CdAlAsSe (space group Pca21) | r2SCAN (remark: without LO-TO splitting) | maximum zone-center phonon frequency (no LO-TO splitting) 361 cm-1
Sr₄RhPd (space group C2/c) | r2SCAN | ΔH_f -0.33 eV per atom
Ag₂TeS₂ (space group C2/m) | r²SCAN+rVV10 | bulk resistivity times mean free path, ρ_0λ 41.4 10⁻¹⁶ Ω m² | ρ_0λ along the optimal transport axis 33.6 10⁻¹⁶ Ω m² | (ρλ)_max (worst axis) 72.3 10⁻¹⁶ Ω m² | spin polarization of the current (negative for minority spin) 0.00 %
Hg₅Te₄S (space group P3m1) | r²SCAN+rVV10 | ΔH_f -0.14 eV per atom
Mg2TaN3 (space group Cmc21), temperature: 300, mass of: Ta, mass: 75.0 | Boltzmann equation in r²SCAN, with Ta's mass set to 75 | coherence fraction κ_C/(κ_P + κ_C) at 300 K from r2SCAN BTE calculations with one element's mass modified 0.54 % | Γ_4ph/Γ_total of heat-carrying phonons at 300 K (r2SCAN, BTE, mass of one element changed) 2.4 % | Λ_50 at 300 K (phonon BTE, r2SCAN, mass of one element changed) 115.1 nm | BTE-calculated LTC along the a axis at 300 K using r2SCAN with one element assigned a different mass 38.81 W/(m K) | κ_l,b (300 K, BTE, r2SCAN, mass substitution on one element) 39.47 W/(m K) | c-axis lattice thermal conductivity at 300 K from the Boltzmann transport equation in r2SCAN with the atomic mass of one element altered 48.97 W/(m K)
LaPd₂In₂ (space group P2₁/m) | r2SCAN | resistivity ρ at 300 K 48.8 micro-ohm cm
InSnSe (space group R-3m) | r²SCAN+rVV10 | bulk elastic modulus 33 GPa
CdAlSbS (space group R3m) | r²SCAN with independent particles and G0W0's gap | polarization anisotropy of the absorption onset 0.46 eV | electronic contribution to the relative permittivity at the independent-particle level 7.04 | maximum theoretical power conversion efficiency (PCE) of a solar absorber layer 30 nm thick 2.23 % | optical absorption coefficient α at 589 nm 0.60 per μm
InSn4Te5 (space group R-3m), (10-14) surface | r²SCAN+rVV10 | electron work function 4.58 eV
YAg (space group Pm-3m) | r2SCAN | bulk elastic modulus 73 GPa [observed: bulk modulus = 70.1 GPa (single crystal, from measured single-crystal elastic constants)]
AgCuAl2O4 (space group P-6m2) | r2SCAN | calculated density 5.74 g/cm3 | ΔE vs. competing phases 27 meV/atom | cohesive energy 5.40 eV per atom
Li₅ReN₄(110) slab (space group Pmmn) | r²SCAN+rVV10 | specific surface energy 1.11 J m-2
alpha-lithium gallate(10-14) slab (space group R-3m) | r2SCAN | specific surface energy 0.89 J m-2
YMoB₃ (space group P2₁/m) | r2SCAN | volume per atom 11.5 A^3/atom
alpha-GeTe (space group R3m) | r²SCAN+D4 | ΔH_f -0.04 eV per atom [observed: formation enthalpy = -33.5 kJ/mol, or -0.174 eV/atom]
NaGaVO₄ (space group P2/c) | HSE06, on the structure from r²SCAN+U | electronic part of the relative permittivity (ε_el) 3.68